Calculated properties

formula	space group	system	method	remark	cell volume per atom [Å³ per atom]	lab value
CdZnSi2SbP3	P1	at a pressure of 4 GPa	r2SCAN meta-GGA	-	21.0	-
Hf2Zr2Al3	P6/mmm	-	BLYP	-	20.3	-
Sr5CaGeO8	Immm	-	r2SCAN meta-GGA	-	16.3	-
VCu2Zn	P4/mmm	-	SCAN+rVV10	-	12.1	-
B4P2BiSb	P-4m2	-	r2SCAN meta-GGA	-	15.1	-
fcc Ir	Fm-3m	+1.6% biaxial strain in the (111) plane	vdW-DF2	-	16.2	unstrained Ir (Fm-3m): volume = 14.15 Å³/atom (diffraction)
CsRbHCl	R3m	(0001) in-plane biaxial strain of -0.8%	MS-PBEl	-	37.7	-
PdIn3Zn4	P4/mmm	-	DFT (PBEsol)	-	18.2	-
Li2Ga	Cmcm	under uniaxial strain of +1% in the [010] direction	DFT-LDA	-	14.3	unstrained Li2Ga (Cmcm): volume = 15.83 Å³/atom (diffraction)
CoCu2In2	P3m1	-	HSE12s	doubtful	17.7	-
LiYSSe	R3m	-	PET-OMat-S (machine-learned potential)	-	21.8	-
InGa3P3Sb	P3m1	(11-20) in-plane biaxial strain of -1.6%	HSE06 hybrid DFT	-	23.2	-
VRh3	Pm-3m	+1.2% uniaxial strain along [001]	DFT (PBEsol)	-	13.3	unstrained VRh3 (Pm-3m): volume = 13.66 Å³/atom (diffraction)
Ti3Pt3Pb2Si	P3m1	-	DFT (PBEsol)	-	19.1	-
AgCu2SiS4	I-42m	-	r2SCAN meta-GGA	-	18.7	-
La2Ge2Se	R-3m	at a pressure of 6 GPa	DFT (PBEsol)	-	23.2	-
Rh5Ge3	Cmmm	-	r2SCAN+SOC	-	13.9	-
YLu3Sb2S2	Cm	-	DFT (PBEsol)	-	23.0	-
Sn3Ge2S10	P-3m1	-	rVV10	-	22.3	-
NiPd3Si8	Pm-3m	-	r2SCAN meta-GGA	-	15.3	-
Ge2BiSbSe6	R3	-	HSE06+D3(BJ)	-	25.6	-
Pb3SnS3Se	R3m	-	optB88-vdW	-	27.0	-
Hf5Zr3S4	Cm	-	DFT (PBEsol)	-	19.1	-
Sc6Se3TeO2	C2/m	-	r2SCAN+D3(BJ)	-	17.7	-
La2Ta3NbRu6	I4mm	-	r2SCAN meta-GGA	-	18.1	-
KErTe2	R-3m	-	HSE06 hybrid DFT	-	35.4	volume = 34.06 Å³/atom (diffraction)
CrB-type SrSi	Cmcm	-	DFT (PBEsol)	-	26.7	volume = 27.64 Å³/atom (diffraction)
KLiRbIrH6	F-43m	-	MS1	-	14.4	-
Ag3PO4	I-42m	-	MACE-MPA-0 (machine-learned potential)	-	15.0	Ag3PO4 (P-43n): volume = 13.68 Å³/atom (diffraction)
TaVMoIr	F-43m	-	PET-OMat-S (machine-learned potential)	-	15.4	-
Ba2LaTaO6	C2/m	-	r2SCAN meta-GGA	-	16.2	-
CsBiN	C2/m	-	r2SCAN meta-GGA	-	37.9	-